DFT results

KTlCdHfS4 (I222)
functional: r2SCAN
formation enthalpy: -1.21 eV atom⁻¹

MnFeCo2Pt6 (P2_1/m)
functional: r2SCAN
remark: not the ground state
formation enthalpy: -0.31 eV atom⁻¹

Ir4In3Pb3 (P2/m)
functional: LDA
remark: doubtful: it includes the strain energy of another functional's geometry
formation enthalpy: 0.09 eV atom⁻¹

La2Ga4Si4ON (P4/mmm)
functional: MS1
remark: doubtful: it includes the strain energy of another functional's geometry
formation enthalpy: -0.40 eV atom⁻¹

HgCdSeTe (P3m1)
functional: HSE06
remark: doubtful: it includes the strain energy of another functional's geometry
formation enthalpy: -0.45 eV atom⁻¹

IrGa (R-3m)
functional: MS0
formation enthalpy: -0.27 eV atom⁻¹
expt.: IrGa (Pm-3m): formation enthalpy -86.6 kJ/mol (give or take 0.019, by direct synthesis calorimetry)

ZrNi2Sb (P63/mmc)
functional: HSE06
formation enthalpy: -0.68 eV atom⁻¹

spinel In2CdS4
functional: SevenNet-0 (machine-learned potential)
formation enthalpy: -0.60 eV atom⁻¹

RhPt5Cu4 (P4/mmm)
functional: SOGGA
remark: doubtful: it includes the strain energy of another functional's geometry
formation enthalpy: -0.08 eV atom⁻¹

NbZr2C2 (Immm)
functional: r2SCAN
formation enthalpy: -0.78 eV atom⁻¹

Fe2PtAl3 (P4/mmm)
functional: SOGGA
formation enthalpy: -0.59 eV atom⁻¹

Hf2TiRu (P4/mmm)
functional: TM
formation enthalpy: -0.34 eV atom⁻¹